DFT results

P$_3$RbZn$_4$ (#123); DFT (r2SCAN); V/N: 20.6 Å³/atom [measured: volume 20.74 Å³/atom (200 K, diffraction)]
Sr4CaTe5 (I4/mmm); r²SCAN+rVV10; V/N: 36.1 Å³/atom
Ca$_6$Ni$_5$O$_{15}$ (#4); r²SCAN+U; V/N: 11.4 Å³/atom
BCl$_2$KO$_3$Zn$_2$ (#155); DFT (r2SCAN); V/N: 20.7 Å³/atom